Simulation summary

| Compound | Symmetry | Functional | Remark | Atomic volume [Å³ per atom] | measured |
|---|---|---|---|---|---|
| rutile TiO2 | P42/mnm | r²SCAN | - | 10.5 | volume = 10.38 Å³/atom (diffraction) |
| orthorhombic Ca3MgS4 | Cmmm | MACE-MPA-0 (machine-learned potential) | - | 22.0 | - |
| orthorhombic Rb2RhCo2S4 | Fmmm | GGA-PBEsol | - | 21.9 | - |
| orthorhombic LaCoIr | Imma | HSE | - | 17.2 | - |
| orthorhombic BeHgZnTe3 | Imm2 | PET-OMat-S+D3(BJ) (machine-learned potential) | - | 28.0 | - |
| rhombohedral PdTe | R3m | SevenNet-l3i5 (machine-learned potential) | - | 23.3 | PdTe (P63/mmc): volume = 21.17 Å³/atom (diffraction) |
| tetragonal Fe5Pt3Pd2 | P4/mmm | EAM (force field) | - | 13.0 | - |
| rhombohedral Ca4N2ClI | R-3m | PET-OMAD-S (machine-learned potential) | - | 20.2 | - |
| rhombohedral VCo2Ni | R-3m | GGA-PBEsol | - | 10.6 | - |
| monoclinic Ba3In2Bi4 | C2/m | MACE-MPA-0 (machine-learned potential) | - | 39.0 | - |
| bct In | - | r²SCAN+D3(BJ) | - | 25.6 | volume = 26.02 Å³/atom (diffraction) |
| rhombohedral Sc3WHf3N8 | R-3m | r²SCAN | - | 11.9 | - |
| trigonal PtNi2Al3 | P-3m1 | MACE-MPA-0 (machine-learned potential) | - | 13.0 | - |
| cubic ZrSc3Co8Al4 | Pm-3m | HSE12s | doubtful | 15.6 | - |
| trigonal Bi2O3 | P31c | GGA-PBEsol | - | 15.3 | Bi2O3 (P-421c): volume = 16.91 Å³/atom (diffraction) |
| tetragonal SnGe4S3Te2 | I4mm | PET-MAD-S 1.6 (machine-learned potential) | - | 24.7 | - |